First-principles data

RbCuAlF6 (No. 149)
functional: r²SCAN
remark: doubtful: the average over energy may be far from the value at the Fermi level itself, and can even change the other way
average DOS within approximately ±0.2 eV of the Fermi level: 0.591 states/eV per atom

B2 CoFe (No. 221), +1.6% uniaxial strain along [001]
functional: HSE
average DOS within approximately ±0.2 eV of the Fermi level: 0.160 states/eV per atom
spin polarization around the Fermi energy: 45.11 %
maximum spin magnetic moment on a single atom: 3.292 μB
experimental value: unstrained CoFe (ordered CsCl type, Pm-3m): ordered moment = 3.05 μB (for Fe, approximate)

Fe2Rh5Pt (No. 139), +1.5% biaxial strain in the (001) plane
functional: OFR2
average DOS within approximately ±0.2 eV of the Fermi level: 0.892 states/eV per atom
spin polarization around the Fermi energy: 11.28 %
maximum spin magnetic moment on a single atom: 3.167 μB

Ti4NiAg (P4/mmm), +1% biaxial strain in the (110) plane
functional: rev-vdW-DF2
average DOS within approximately ±0.2 eV of the Fermi level: 0.742 states/eV per atom

WCo4Cu (F-43m)
functional: GGA-PBEsol
average DOS within approximately ±0.2 eV of the Fermi level: 1.021 states/eV per atom

chromous oxide (No. 189)
functional: LAK
remark: not the ground state
average DOS within approximately ±0.2 eV of the Fermi level: 0.548 states/eV per atom
spin polarization around the Fermi energy: 84.49 %
maximum spin magnetic moment on a single atom: 3.642 μB

Mg4RhPd2Ag (No. 166)
functional: optB88-vdW
average DOS within approximately ±0.2 eV of the Fermi level: 0.418 states/eV per atom

Ni (Pm-3n)
functional: MS-PBEl
average DOS within approximately ±0.2 eV of the Fermi level: 1.263 states/eV per atom
spin polarization around the Fermi energy: -76.81 %
maximum spin magnetic moment on a single atom: 0.748 μB
experimental value: Ni (Fm-3m): ordered moment = 0.6 μB (for Ni, reduced to saturation at 0 K)